First-principles data

Calculations on phospham (PN2H) (space group P1, #1) with DFT (r2SCAN) yield an E_form of -0.4 eV per atom.
With r2SCAN+rVV10, we obtain for Ba2PCl (space group R-3m) a density of 4.07 g/cm^3, a decomposition energy ΔEd (compound minus competing phases) of -36 meV/atom and an energy of cohesion of 4.32 eV per atom. In the lab, Ba2PCl (R-3m) shows a density of 4.01 g/cm³ (anti-α-NaFeO2 type).
With G0W0 from r2SCAN, before the exciton, we obtain for KSiBO4 (space group Cm) a calculated Eg (G0W0, no excitonic correction) of 8.50 eV.
Calculations on U3B2C3 (space group Cmmm, #65) with DFT (r2SCAN) yield an average volume per atom of 13 A^3/atom.
Calculations on delafossite AgScO2 with DFT (r2SCAN) yield an E_form of -2.5 eV per atom.
With DFT-PBE, we obtain for SiC (space group P-6m2) an average volume per atom of 21 A^3/atom. Experimentally, SiC (R3m) has a volume of 10.34 Å³/atom (diffraction).
Calculations on β-NaFeO2-type zinc germanium nitride with DFT (r2SCAN) yield an average volume per atom of 11 A^3/atom. Experiment gives it a volume of 11.40 Å³/atom (diffraction).
Calculations on NiMn2F6 (space group P4_2/mnm, #136) with DFT (r2SCAN) yield a largest atom-resolved magnetic moment of 4.20 μ_B, a μ_0M_s of 0.00 T and an energy gain of the FM state over the most stable alternative spin configuration of -44.7 meV per magnetic atom.
With r2SCAN+rVV10, we obtain for rubidium tetrafluoroborate (RbBF4) (space group Pnma, #62) an average volume per atom of 15 A^3/atom. Experiment gives it a volume of 15.61 Å³/atom (diffraction).
Calculations on Li11Mg2N5 (space group R3m, #160) with DFT (r2SCAN) yield an E_form of -0.5 eV per atom.
Calculations on UNS (space group P4/nmm) with DFT (r2SCAN) yield an E_form of -1.7 eV per atom.
With DFT (r2SCAN), we obtain for zinc metaborate (ZnB2O4) (space group R-3, #148) an E_form of -2.3 eV per atom.